First-principles data

With HSEsol, we obtain for tetragonal ordered Ta0.5Nb0.5Co3Al2 [#139] a density of states within about 0.4 eV of the Fermi energy of 0.334 states/eV per atom. With HISS, we obtain for CaSiGeO5 [C2/c] (remark: doubtful: it includes the strain energy of another functional's geometry) an E_mix (ref. CaGe2O5 and CaSi2O5, both C2/c) of -40.35 meV atom⁻¹. Calculations on orthorhombic ordered NaSn0.5Ge0.5Te2 [#42] with SCAN+rVV10 yield a theoretical smallest valence-to-conduction band gap at the same k-point of 0.439 eV. With PBEsol, we obtain for scheelite-type LuVO4 (at 5 GPa) (remark: without LO-TO splitting) a highest-frequency Γ mode without LO–TO splitting of 843 cm⁻¹. Experiment gives LuVO4 (I41/a) at ambient pressure a highest zone-centre phonon of 830 cm⁻¹ (Raman). With HSE06, we obtain for orthorhombic Ge1 Ti1 [#63] a density of states within about 0.2 eV of the Fermi energy of 0.362 states/eV per atom. Calculations on trigonal Ca3 Nb1 O9 Sn2 [#164] with HSE06 (remark: doubtful: the run may have ended in a false, metastable or unconverged electronic or spin state; without LO-TO splitting) yield a highest-frequency Γ mode without LO–TO splitting of 866 cm⁻¹. With SevenNet-l3i5 (machine-learned potential), we obtain for trigonal C3 V2 Zr4 [#157] a mean atomic volume of 15.3 Å³/atom. Calculations on trigonal ordered ZnS0.5Se0.5 [#156] with r2SCAN yield a unit-cell edge length a of 3.900 Å, a length of lattice vector c of 6.412 Å, a density ρ of 4.753 g/cm^3, a mean nearest-neighbor separation of 2.364 Å, a distance from sulfur to the closest atom in its first coordination shell of 2.333 Å and a largest S–ligand distance in the first coordination shell of 2.367 Å. With LDA, we obtain for hexagonal ordered Rb0.5Li0.5O [#194] a directional harmonic mean hole mass ⟨1/m_h*⟩⁻¹ of 1.472 m_0. Calculations on Mg2Cd2Se3Te [Cm] with r2SCAN yield a density ρ of 5.682 g/cm^3, a mean nearest-neighbor separation of 2.756 Å, a unit-cell edge length a of 13.39 Å, a cell parameter along the b axis of 4.034 Å, a length of lattice vector c of 7.016 Å and a β angle of the conventional unit cell of 100.4 °. With r2SCAN+rVV10, we obtain for trigonal Cd1 O3 Sn1 Zn1 [#164] an E_form of -1.15 eV atom⁻¹. With PBEsol, we obtain for tetragonal ordered In2CS0.5Se0.5 [#82] a mean atomic volume of 21.0 Å³/atom. With PBEsol, we obtain for MgAg2SiTe4 [I-42m] (-1% biaxial strain in the (100) plane) (remark: without LO-TO splitting) a highest-frequency Γ mode without LO–TO splitting of 347 cm⁻¹. Calculations on monoclinic Cl4 Hg1 Pb2 [#12] (keeping the HgPb2Br4 lattice) with rSCAN yield a theoretical smallest valence-to-conduction band gap at the same k-point of 2.547 eV. Calculations on hexagonal N3 Ta2 Ti1 [#194] with HSE06 yield a density of states within about 0.4 eV of the Fermi energy of 0.340 states/eV per atom. Calculations on GaSc2Al2N5 [C2] with r2SCAN yield a mean atomic volume of 12.1 Å³/atom. Calculations on tetragonal Mo2 Ni1 Ru1 [#139] with HSE06 yield a density of states within about 0.2 eV of the Fermi energy of 0.408 states/eV per atom and an average Fermi velocity of 8.231 10⁵ m/s. With r2SCAN, we obtain for trigonal Al4 Cu1 Ru1 [#156] a theoretical band gap of 0.00 eV. Calculations on Sc2GeSb2Te7 [P-3m1] (-1% biaxial strain in the (0001) plane) with B3PW91 yield a theoretical band gap of 0.98 eV. With PBEsol, we obtain for cubic Mg1 O1 [#225] (sheared by +1.5% between the [001] and [110] axes) a strain energy of 0.949 meV atom⁻¹ and a σ_shear of 2.167 GPa. With vdW-DF2, we obtain for hexagonal C1 Cs1 F1 O3 Sr1 [#187] an E_form of -2.68 eV atom⁻¹. With PBEsol, we obtain for monoclinic ordered Cs1.5Rb0.5LiP [#6] (uniaxial strain ε = -1.5% along [100]) (remark: without LO-TO splitting) a highest-frequency Γ mode without LO–TO splitting of 504 cm⁻¹. With LDA, we obtain for V5RuGa2 [P-4m2] (remark: doubtful: it includes the strain energy of another functional's geometry) an E_form of -0.33 eV atom⁻¹. Calculations on CdHg2Zn2S5 [R3m] with r2SCAN yield a mean atomic volume of 23.2 Å³/atom.